DFT results

According to TASK, hexagonal KNbSe2 (P63/mmc) has a theoretical Eg of 1.10 eV.
According to DFT-HSE06, cubic CoGeV (F-43m) has a theoretical Eg of 1.61 eV.
According to DFT-r2SCAN, Au3InO6 (C2/m) has a theoretical Eg of 0.93 eV.
At the DFT-HSE06 level, monoclinic CdCu2GeSTe3 (Cm) shows a theoretical Eg of 0.76 eV.
At the DD-RSH-CAM level, η-AlF3 shows a theoretical Eg of 16.13 eV. In the lab, AlF3 (R-3c) shows a band gap of 11.0 eV (approximate value).
According to r²SCAN+U, tetragonal BaFMoO2 (P4/mmm) has a theoretical Eg of 1.93 eV.
According to DD-RSH-CAM with spin-orbit coupling, YAlN2 (P3121) has a theoretical Eg of 4.84 eV.
At the DFT-HSE06 level, ScHf4GaSb2 (I4/mcm) shows a theoretical Eg of 0.00 eV.
At the DD-RSH-CAM with spin-orbit coupling level, cubic PbS4Sr3 (Pm-3m) shows a theoretical Eg of 1.00 eV.
According to DFT-HSE06, monoclinic CaGeK5O8P (P21) has a theoretical Eg of 5.02 eV.
According to HSE06+D3, orthorhombic Cl2O2S (Fdd2) has a theoretical Eg of 5.76 eV.
According to HSE06+D3, orthorhombic SSn (Pnma) has a theoretical Eg of 0.49 eV. As measured, it has a band gap of 1.05 eV (alpha-SSn, orthorhombic Pnma).
At the r²SCAN+rVV10 level, hexagonal AlNi3Te2 (P63/mmc) shows a theoretical Eg of 0.00 eV.
At the GW (G0W0@r²SCAN) level, PtS2 (R-3m) (start: r²SCAN) shows a theoretical Eg of 1.50 eV. In experiments on PtS2 (P-3m1), the band gap is 0.95 eV (layer-type structure).
At the DFT-HSE06 level, chalcopyrite BeCN2 (I-42d) shows a theoretical Eg of 5.18 eV.
At the DFT-r2SCAN level, rhombohedral N2ScY (R-3m) shows a theoretical Eg of 0.41 eV.
At the DFT-r2SCAN level, hexagonal B6Be2NbZr3 (P6/mmm) shows a theoretical Eg of 0.00 eV.
According to DD-RSH-CAM with spin-orbit coupling, orthorhombic AlBr (Cmcm) has a theoretical Eg of 1.79 eV.
At the DFT-HSE06 level, BaSe2 (C2221) shows a theoretical Eg of 1.63 eV.
At the DFT-HSE06 level, MgGaSbSe (Pmn21) shows a theoretical Eg of 1.60 eV.
According to DFT-HSE06, Sb2S5 (P21) has a theoretical Eg of 2.29 eV.
At the DFT-r2SCAN level, Ho6MgFeNi8Sb8 (F-43m) (remark: 4f levels left out) shows a theoretical Eg of 0.00 eV.
According to r²SCAN+D4, orthorhombic SeSi (Cmc21) has a theoretical Eg of 0.56 eV.
According to DFT-HSE06, tetragonal BO (I-42d) has a theoretical Eg of 4.47 eV.
At the DFT-HSE06 level, RbErCdCl6 (P312) (remark: 4f levels left out) shows a theoretical Eg of 5.76 eV.
At the G0W0 with spin-orbit coupling level, orthorhombic O6SrTa2 (Amm2) shows a theoretical Eg of 4.40 eV. In the lab, O6SrTa2 (orthorhombic, Pnma) shows a band gap of 4.4 eV.
According to evGW0, orthorhombic Al2CN2Si (Cmc21) has a theoretical Eg of 5.75 eV.
According to HSEsol, monoclinic AlAs3Ga2 (C2) has a theoretical Eg of 1.92 eV.
According to DFT-HSE06, orthorhombic Al2O3 (Cmc21) has a theoretical Eg of 6.06 eV. Measurements on Al2O3 (R-3c) find a band gap of 9.0 eV.
At the DFT-HSE06 level, CsRbSn2O3 (R-3m) shows a theoretical Eg of 1.69 eV.
At the HSEsol level, BaYHfN3 (C2/c) shows a theoretical Eg of 2.47 eV.
According to evGW0, AlSbO4 (P2/c) has a theoretical Eg of 5.39 eV.